When the (101̄0) LaScPd₂Ga₂ surface (P3̄m1) (15.4 Å film) is calculated with r2SCAN+SOC, the specific surface energy is 1.54 J/m^2.
When Bi substituting for Pd in PdIn (Pm-3m) (1 in 16) is calculated with r2SCAN+SOC, the ΔE_sub is 3.38 eV.
When the (010) In₂Al₃PAs₄ surface (Cm) (6.1 Å film) is calculated with HSE12, the computed minimum direct energy gap is 1.515 eV.
When the (101̄1) MnFe₆Ge₆ surface (P6/mmm) (3.8 Å film) is calculated with MACE-MPA-0 (machine-learned potential), the specific surface energy is 1.29 J/m^2.
When HfCrP (P6̄2m) is calculated with PBEsol+DMFT, the computed band-gap energy is 0.00 eV.
We ran PBEsol on the point defect Al_{Si} in TaCoSi (Pnma) (1 in 8) and found that its mean density of states in a window of roughly ±0.4 eV centred on E_F is 0.517 states/eV per atom.
Measurements on Ag (P63/mmc) find a volume of 18.04 Å³/atom (diffraction). When 4H hexagonal Ag is calculated with PBEsol, the cell volume per atom is 16.7 Å³ per atom.
When the (112̄0) CoAg surface (P3m1) (8.1 Å film) is calculated with r2SCAN, the computed band-gap energy is 0.00 eV.